Task: estimate the DFT-HSE06 result for X2-Sc2SiO5 in C2/c.
Answer: largest eigenvalue of the κ_l tensor at 300 K (HSE06 + BTE) 3.49 W m-1 K-1

Q: What does Boltzmann equation in r2SCAN give for orthorhombic Ta3TiCu3O11 in No. 20 (temperature: 300)?
A: The lattice thermal conductivity (κ_xx + κ_yy + κ_zz)/3 at 300 K (r2SCAN, BTE) is 2.31 W m-1 K-1, the average phonon linewidth-to-frequency ratio at 300 K from the Boltzmann transport equation with r2SCAN is 3.42 % and the Wigner coherence term as a fraction of the total lattice thermal conductivity at 300 K (r2SCAN, Boltzmann transport) is 33.21 %.

Q: What does DFT-r2SCAN give for orthorhombic Zn2NCl in No. 33?
A: The mean atomic volume is 16.9 A^3/atom.

Q: What does DFT-r2SCAN give for YSi2 in P6/mmm?
A: The heat of formation is -0.55 eV/atom.

Task: estimate the DFT-r2SCAN result for HgZnTe2 in Pna21.
Answer: mean atomic volume 31.8 A^3/atom

Q: What does the Bethe-Salpeter equation (on r2SCAN's bands) give for orthorhombic Nb4CaNa2O8 in No. 64?
A: The S_1 exciton binding energy (BSE) is 0.161 eV, the first bright exciton's oscillator strength in its most strongly absorbed polarisation is 2.1 per nm³, the total oscillator strength density of the lowest-lying bright exciton is 0.69 per nm³, the energy difference ΔE between the first non-dark singlet state and the lowest singlet state is 0.000 meV and the splitting between the lowest singlet exciton and the first bright exciton is 0.000 meV.

Q: What does r2SCAN+U give for ZrWO4 in I41/amd?
A: The thermal-conductivity-weighted median phonon mean free path Λ_50 at 300 K (Boltzmann transport, r2SCAN with Hubbard U) is 30.1 nm and the four-phonon scattering fraction for heat-carrying modes at 300 K from the Boltzmann transport equation with r2SCAN+U is 3.6 %.

Task: estimate the r2SCAN+rVV10 with the gap of HSE06, with independent particles result for Al2BiSb in I-42d.
Answer: 365 nm k value of the film 1.73 and film n at 365 nm 4.40

Task: estimate the r2SCAN+rVV10 result for orthorhombic InK2RbAs2 in No. 72.
Answer: mean atomic volume 34.6 A^3/atom

Task: estimate the derived from AMSET without the carriers' screening of phonons (r2SCAN's bands fitted to HSE06's, with spin-orbit coupling), and from the phonons' Boltzmann equation (r2SCAN) result for orthorhombic ThPbTe3 in No. 70 (temperature: 300).
Answer: figure of merit zT at 600 K and optimal hole doping, with κ_l scaled from its 300 K value 0.47

Q: What does DFT-PBEsol give for hexagonal MoScN2 in No. 194?
A: The elastic shear modulus is 121 GPa and the modulus of elasticity is 319 GPa.

Task: estimate the r2SCAN+rVV10 result for rhombohedral Sn3MgTe4 in No. 160.
Answer: elastic shear modulus 16 GPa and modulus of elasticity 43 GPa

Q: What does r2SCAN+rVV10 give for LuTe in P-6m2?
A: The mean atomic volume is 27.2 A^3/atom.
Experiment gives LuTe (Fm-3m) a volume of 26.48 Å³/atom (diffraction).

Q: What does DFT-r2SCAN give for triclinic Cd3Li2GeTe3Se3 in No. 1?
A: The elastic shear modulus is 16 GPa and the modulus of elasticity is 41 GPa.

Q: What does DFT-r2SCAN give for cubic CdSc3O in No. 221?
A: The mass per unit volume is 5.05 g/cc, the energy above the lowest-energy combination of other phases is -66 meV atom⁻¹, the atomization energy per atom is 4.72 eV/atom and the DOS(E_F) is 0.45 per eV per atom.

Q: What does r2SCAN+rVV10 give for Mg2Zn3(Br3)2(OH)8 in P-1?
A: The bulk modulus B_0 is 30 GPa.

Q: What does DFT-r2SCAN give for rhombohedral CaKI3 in No. 161?
A: The net magnetization is 0.00 μ_B/atom.

Task: estimate the DFT-r2SCAN result for Zn15In2P12 in C2/c (temperature: 300).
Answer: largest eigenvalue of κ_lat (r2SCAN, phonon BTE, T = 300 K) 0.76 W m-1 K-1, lattice contribution to the thermal conductivity at 300 K (directional average, single isotope per element, r2SCAN + BTE) 0.67 W m-1 K-1, four-phonon scattering rate of heat-carrying phonons normalized to their total rate at 300 K (Boltzmann equation, r2SCAN functional) 31.1 %, phonon mean free path at which the normalized cumulative κ_L reaches 0.5 (BTE with r2SCAN, T = 300 K) 1.1 nm, r2SCAN phonon thermal conductivity in the a direction at 300 K from Boltzmann transport theory 0.75 W m-1 K-1 and lattice thermal cond. κ_latt ∥ b (T = 300 K, r2SCAN, Boltzmann eq.) 0.76 W m-1 K-1

Task: estimate the DFT-r2SCAN result for triclinic AgCuP4 in No. 2.
Answer: elastic shear modulus 39 GPa and modulus of elasticity 101 GPa

Task: estimate the DFT-r2SCAN result for Sr2CuBi in Fm-3m (temperature: 300, carriers: electrons, doping: 19).
Answer: high-frequency dielectric constant ε_∞ used in the AMSET calculation 31.7

Task: estimate the DFT-r2SCAN result for rhombohedral Sc2Zn2O5 in No. 160.
Answer: largest eigenvalue of κ_lat (r2SCAN, phonon BTE, T = 300 K) 11.86 W m-1 K-1

Q: What does DFT-r2SCAN give for CuTaWSe4 in Pmn21?
A: The net magnetization is 0.00 μ_B/atom.

Q: What does DFT-r2SCAN give for tetragonal La2C2N in No. 141?
A: The heat of formation is -0.73 eV/atom.

Task: estimate the DFT-HSE06 result for Au2SbAsTe2 in Cc.
Answer: calculated E_g (direct) 0.78 eV

Q: What does DFT-r2SCAN give for rhombohedral GaIn3TeSe3 in No. 160?
A: The elastic shear modulus is 12 GPa and the modulus of elasticity is 29 GPa.

Q: What does DFT-HSE06 give for hexagonal Tl3AsO4 in No. 173?
A: The calculated bandgap is 3.38 eV.

Task: estimate the rev-vdW-DF2 result for triclinic SnNH3IF in No. 1.
Answer: heat of formation -0.81 eV/atom

Q: What does DFT-r2SCAN give for trigonal Zn2MgSb2 in No. 164?
A: The net magnetization is 0.00 μ_B/atom.

Task: estimate the Boltzmann equation in r2SCAN+rVV10 result for monoclinic Ga4Na3CsSb16 in No. 6 (temperature: 300).
Answer: lattice thermal conductivity (κ_xx + κ_yy + κ_zz)/3 at 300 K (r2SCAN, BTE) 0.52 W m-1 K-1, lattice thermal conductivity along the least conductive direction at 300 K (BTE, r2SCAN) 0.26 W m-1 K-1, κ_L anisotropy (max/min) at 300 K from the r²SCAN phonon BTE 3.75, average phonon linewidth-to-frequency ratio at 300 K from the Boltzmann transport equation with r2SCAN 5.33 % and Wigner coherence term as a fraction of the total lattice thermal conductivity at 300 K (r2SCAN, Boltzmann transport) 26.85 %

Task: estimate the ensemble Monte Carlo (on r2SCAN's valleys corrected by HSE06) result for trigonal Zn2MgN2 in No. 164.
Answer: peak drift velocity v_p of electrons 3.02 10⁷ cm/s, field strength at which the electron drift velocity rises to 90% of its maximum 94 kV/cm, electron mobility parallel to the electric field (Monte Carlo) 790 cm2/V·s and electron v_avg from x = 0 to 50 nm under an applied field of 300 kV/cm 4.14 10⁷ cm/s

Q: What does r2SCAN+U give for Sr2CoTeO6 in P21/c?
A: The mass per unit volume is 6.02 g/cc and the energy above the lowest-energy combination of other phases is -42 meV atom⁻¹.

Task: estimate the r2SCAN+rVV10 result for the (2 1 1) cubic RbAsCl6 surface in No. 216.
Answer: specific surface energy 0.17 J m⁻²